Calculated properties

AlGaNAs (Pmm2, orthorhombic) by PBE → enthalpy of formation -0.3 eV atom⁻¹
ordered GaTe0.5Se0.5 (P-3m1, trigonal), -2.4% uniaxial deformation along [0001] by PBE+D3(BJ) → calculated bandgap energy 0.2 eV [lab value: GaTe0.5Se0.5 (alloy, monoclinic, C2/m): band gap 1.8 eV (nanostructure, photoluminescence)]